formula  space group  case  method  remark  result  lab value
Cs4CuRbSb2  R-3m, No. 166  (11-20)-oriented surface, film thickness 12.7 Å  HSE12  -  ionisation energy 2.3 eV  -
AsIn4P2Sb  Pmm2, No. 25  O substitutional on P (O_{P}) (site 3 of 3), 1 in every 8 substituted  DFT-r2SCAN  doubtful  substitution energy E_sub -0.9 eV  -
Al3Mn  P4_2/mnm, No. 136  (100)-oriented surface, film thickness 9.3 Å  DFT-PBEsol  -  net spin moment 0.2 μB/atom  -
CoNiTa  I4mm, No. 107  (100)-oriented surface, film thickness 4.7 Å  DFT-r2SCAN  -  net spin moment 0.2 μB/atom  -
Pt2SiSr  P3_212, No. 153  -  mBEEF  -  N(E) within ~0.4 eV of E_F 0.359 states/eV per atom  -
Na4O5U  I4/m, No. 87  (001)-oriented surface, film thickness 6.9 Å  PBEsol+U  -  EA 1.3 eV  -
Nb5Sn  Cmmm, No. 65  -  MACE-MPA-0 (machine-learned potential)  -  incompressibility 179 GPa  -
ThNF (thorium nitride fluoride)  R-3m, No. 166  (10-10)-oriented surface, film thickness 3.4 Å  sX-LDA  -  calculated minimum direct energy gap 1.774 eV  bulk ThNF (R-3m): band gap 3.0 eV (approximate experimental value)